Simulation summary

DFT (PBEsol) run on Pb3Se4 [C2/m] finished: average volume per atom = 29 Å3/atom
MACE-MPA-0 (machine-learned potential) run on Ca3Sc3Si2TaO14 [P321] finished: average volume per atom = 13 Å3/atom
PET-OMAD-S (machine-learned potential) run on AgInSe2 [P3m1] finished: average volume per atom = 28 Å3/atom [expt.: AgInSe2 (I-42d): volume = 27.00 Å³/atom (diffraction)]
r2SCAN+D3(BJ)-ATM run on La2Rh3Zn [R-3m] finished: average volume per atom = 19 Å3/atom
HSE06 hybrid DFT run on SrZrO3 [R-3] finished: average volume per atom = 15 Å3/atom [expt.: SrZrO3 (Pnma): volume = 13.79 Å³/atom (diffraction)]
DFT (PBEsol) run on TiNbC2 [P4/mmm] finished: average volume per atom = 11 Å3/atom
rVV10 run on AsTe2 [R-3m] finished: average volume per atom = 30 Å3/atom
TM run on AuSnBi [C2] finished: average volume per atom = 26 Å3/atom
GFN1-xTB (tight binding) run on Ga2Al2NAs3 [P-4m2] finished: average volume per atom = 20 Å3/atom
rev-vdW-DF2 run on ordered Si3.5Ge0.5C3 [R3m], at 3 GPa finished: average volume per atom = 12 Å3/atom
MACE-MPA-0 (machine-learned potential) run on Ba2PdTe [R-3m] finished: average volume per atom = 40 Å3/atom
DFT (PBEsol) run on CsRhSe2 [R-3m] finished: average volume per atom = 25 Å3/atom